{"formula": "Mn2Cd2SSe3", "sg": "#1", "case": "+2.4% uniaxial deformation along [001], cell otherwise fixed", "xc": "DFT (r2SCAN)", "electron band mass [m_e]": 0.19}
{"formula": "PtPdRb2O4", "sg": "#38", "case": "(100) in-plane biaxial strain of +2.4%", "xc": "r2SCAN+rVV10", "average DOS within approximately ±0.2 eV of the Fermi level [states/eV per atom]": 0.760}
{"formula": "InPd6V", "sg": "#123", "xc": "MACE-MPA-0 (machine-learned potential)", "compression modulus [GPa]": 155}
{"formula": "ZrAl2PbO6", "sg": "#155", "xc": "hybrid DFT (HSE06)", "heat of formation [eV atom⁻¹]": -2.60}
{"formula": "Zn3CuPt4", "sg": "#139", "case": "(110) in-plane biaxial strain of -3%", "xc": "DFT-PBEsol", "mean atomic volume [Å³ per atom]": 13.4}
{"formula": "B8P6SbAs", "sg": "Amm2", "case": "-2.4% uniaxial strain along [001]", "xc": "DFT-PBEsol", "mean atomic volume [Å³ per atom]": 12.3}
{"formula": "MnB4", "sg": "#71", "xc": "DFT (r2SCAN)", "average DOS within approximately ±0.2 eV of the Fermi level [states/eV per atom]": 0.099, "near-EF spin polarization [%]": -20.62, "max. atomic spin moment ms [Bohr magnetons]": 0.712}
{"formula": "Ca3Hg3As2Sb", "sg": "P-62m", "xc": "hybrid DFT (HSE06)", "remark": "doubtful", "average DOS within approximately ±0.2 eV of the Fermi level [states/eV per atom]": 0.233}
{"formula": "Y6CP2S3", "sg": "#12", "xc": "MACE-MPA-0 (machine-learned potential)", "remark": "without LO-TO splitting", "highest-frequency Γ mode without LO–TO splitting [1/cm]": 387}
{"formula": "Zr6TaSc", "sg": "#187", "xc": "DFT (r2SCAN)", "mean atomic volume [Å³ per atom]": 22.7}
{"formula": "Ni5Si", "sg": "#189", "xc": "DFT (LDA)", "average DOS within approximately ±0.2 eV of the Fermi level [states/eV per atom]": 1.240}
{"formula": "Fe3C2", "sg": "#63", "xc": "DFT-PBEsol", "net spin moment [μB/atom]": 0.76}
{"formula": "USb", "sg": "#225", "xc": "DFT (r2SCAN)", "mean atomic volume [Å³ per atom]": 32.3, "measured": "volume = 29.85 Å³/atom (diffraction)"}
{"formula": "SnSi7", "sg": "#115", "xc": "SevenNet-0 (machine-learned potential)", "remark": "without LO-TO splitting", "highest-frequency Γ mode without LO–TO splitting [1/cm]": 420}
{"formula": "GaAu3Mn", "sg": "#11", "xc": "DFT (r2SCAN)", "mean atomic volume [Å³ per atom]": 16.7}
{"formula": "ZnCoRhTa", "sg": "#119", "xc": "RPA@r2SCAN", "heat of formation [eV atom⁻¹]": -0.38}
{"formula": "Fe5VS8", "sg": "#6", "xc": "DFT (r2SCAN)", "a-axis lattice constant [Å]": 8.714, "unit-cell edge length b [Å]": 3.219, "c-axis lattice parameter [Å]": 8.796, "density [g/cc]": 4.489, "mean nearest-neighbour distance [Å]": 2.198, "angle between the a and c axes of the conventional cell [deg]": 118.4}
{"formula": "GaAl3P4S12Se4", "sg": "#1", "case": "(001) in-plane biaxial strain of -0.5%", "xc": "DFT-PBEsol", "mean atomic volume [Å³ per atom]": 22.7}
{"formula": "CdTl2SiS4", "sg": "#121", "case": "using the Tl2CdGeS4 cell parameters", "xc": "MACE-MPA-0 (machine-learned potential)", "G_Hill [GPa]": 9.85, "isotropic Young's modulus in the Voigt–Reuss–Hill (VRH) scheme [GPa]": 26.20, "elastic modulus C11 [GPa]": 40.41, "elastic modulus C12 [GPa]": 15.81, "elastic modulus C13 [GPa]": 11.62, "elastic modulus C33 [GPa]": 79.45}
{"formula": "ZnCu6O8", "sg": "#225", "case": "-1% [111] uniaxial strain", "xc": "SevenNet-l3i5 (machine-learned potential)", "E_strained − E_unstrained [meV per atom]": 0.283, "uniaxial stress (+ tensile, − compressive) [GPa]": -0.720}
{"formula": "Pd2Ta5", "sg": "#139", "xc": "EAM (force field)", "remark": "without LO-TO splitting", "highest-frequency Γ mode without LO–TO splitting [1/cm]": 158}
{"formula": "C6H12N2O8", "sg": "P-1", "xc": "HSE06+D3", "a-axis lattice constant [Å]": 6.085, "unit-cell edge length b [Å]": 6.094, "c-axis lattice parameter [Å]": 7.391, "density [g/cc]": 1.623, "mean nearest-neighbour distance [Å]": 1.095, "shortest O–neighbor distance in the first coordination shell [Å]": 0.979, "measured": "a = 6.149, b = 6.198, c = 7.364 Å (single crystal, 120 K, single-crystal X-ray diffraction, on the paper's own axes)"}
{"formula": "TlCuCs2F6", "sg": "#225", "xc": "MS1", "net spin moment [μB/atom]": 0.20}
{"formula": "Y3Ga3Zn2N2", "sg": "R-3m", "xc": "DFT-PBEsol", "average DOS within approximately ±0.4 eV of the Fermi level [states/eV per atom]": 0.391}